Calculated properties

formula, symmetry, case, lab value, functional, remark, result
U2Pt2In, P4/mbm, -, "a = 7.654, c = 3.725 Å (tetragonal U3Si2-type, ceramic, diffraction)", PBEsol, not the ground state, lattice constant a 7.693 Å; lattice constant c 3.572 Å; density 15.41 g/cm³; mean distance to the nearest neighbour 2.838 Å; shortest distance between two atoms 2.798 Å
(100)-oriented IrBiS surface, Pca2_1, 9.2 Å film, -, r2SCAN, -, mean distance to the nearest neighbour 2.429 Å; distance between the film's outermost nuclei 7.930 Å; shortest distance between two atoms 2.267 Å
Sr2CaPbSe4, P2/m, "neutral Ca-on-Pb antisite, 32-atom cell", -, SCAN+rVV10, -, calculated widest gap near the Fermi level 2.696 eV; calculated gap between filled and empty levels 2.696 eV
Mg2Hg2ZnS5, Cm, "I incorporated on the S sublattice (next to 2 Hg, 1 Mg and 1 Zn), 1 in 15", -, r2SCAN, -, lattice constant a 13.49 Å; lattice constant b 4.060 Å; lattice constant c 10.08 Å; mean distance from the doped site to its 4 nearest neighbours 2.954 Å; change in volume per atom 3.879 %
TiV5Sb2, P-4m2, -, -, BLYP, -, density of states within about 0.4 eV of the Fermi level 1.180 states/eV per atom
(100)-oriented Ni6SnTe2 surface, I4mm, 3.7 Å film, -, r2SCAN, -, surface energy 1.22 J/m²
Au2SnBi, Pmmn, -, -, PET-OMAD-S (machine-learned potential), without LO-TO splitting, top optical phonon 166 cm⁻¹
coesite (silica), C2/c, "Yb incorporated on the Si sublattice (site 1 of 2), 1 in 8", -, r²SCAN+D3(BJ)-ATM, -, net spin moment of the cell 2 μB; largest spin moment on one atom 1.079 μB
(111)-oriented Ni6BSn2 surface, Fm-3m, 17.4 Å film, -, PBEsol, -, density of states within about 0.2 eV of the Fermi level 0.675 states/eV per atom
Pd2Zn3, R-3m, "Ga incorporated on the Zn sublattice (next to 6 Pd and 8 Zn), 1 in 21", -, HSE06, -, substitution energy -0.32 eV
ZnGa2Se4, Fd-3m, -, -, GAM, -, longitudinal speed of sound in a polycrystal 3.715 km/s; transverse speed of sound in a polycrystal 1.839 km/s; elastic Debye temperature 213.0 K
Cu2Ru3O8, C2/m, -, -, r²SCAN+rVV10, -, calculated band gap 0.00 eV
(101)-oriented Ba5Mg4In4 surface, C2/m, 9.4 Å film, -, r²SCAN+SOC, "doubtful: the cells may differ in a second way, such as a distortion that only some of them made, so their differences needn't come from the stated change", work function 2.26 eV
CoPtCu4, P-3m1, "(10-10) surface, 13.5 Å film", -, r2SCAN, -, net moment 0.30 μB per atom
TiAu4, I4/m, "Al incorporated on the Au sublattice, 25% Al", -, LDA+SOC, "doubtful: the average over energy may be far from the value at the Fermi level itself, and can even change the other way", density of states within about 0.4 eV of the Fermi level 0.641 states/eV per atom
TiNb4TaC6, P1, "P incorporated on the C sublattice (next to 3 Nb, 1 Ta and 2 Ti), 1 in 18", -, r2SCAN, -, density of states within about 0.4 eV of the Fermi level 0.326 states/eV per atom
SbSeCl, R-3m, "ultrathin sheet, 5 layers", -, HSE06+D3, doubtful, electron affinity 5.25 eV
(11-20)-oriented O3-sodium cobalt oxide surface, -, 5.8 Å film, -, LDA+U, -, electron affinity 4.74 eV
(101)-oriented RhPt surface, P4/nmm, 10.2 Å film, -, PBEsol, -, work function 5.32 eV
Cs3RbCu2P2, Pm, "As incorporated on the P sublattice (10-fold site), 1 in 8", -, HSE06, -, calculated widest gap near the Fermi level 1.575 eV; calculated gap between filled and empty levels 1.575 eV
(11-20)-oriented NiAs-type magnesium telluride surface, -, 8.4 Å film, -, HSE06, -, mean distance to the nearest neighbour 2.864 Å; distance between the film's outermost nuclei 8.194 Å; shortest distance between two atoms 2.862 Å
TiTeSe2, Pm, -, -, LDA, doubtful: it includes the strain energy of another functional's geometry, energy of mixing from TiSe3 and TiTe3 in the P21/m structure -1.820 meV/atom
(010)-oriented Pd5Ag surface, Cmmm, 5.9 Å film, -, r2SCAN, -, mean distance to the nearest neighbour 2.767 Å; distance between the film's outermost nuclei 3.936 Å; shortest distance between two atoms 2.761 Å
(0001)-oriented GeSi5 surface, R32, "12.7 Å film, hydrogen-capped", -, LDA, -, surface energy relative to the bulk and H2 molecules 0.041 J/m²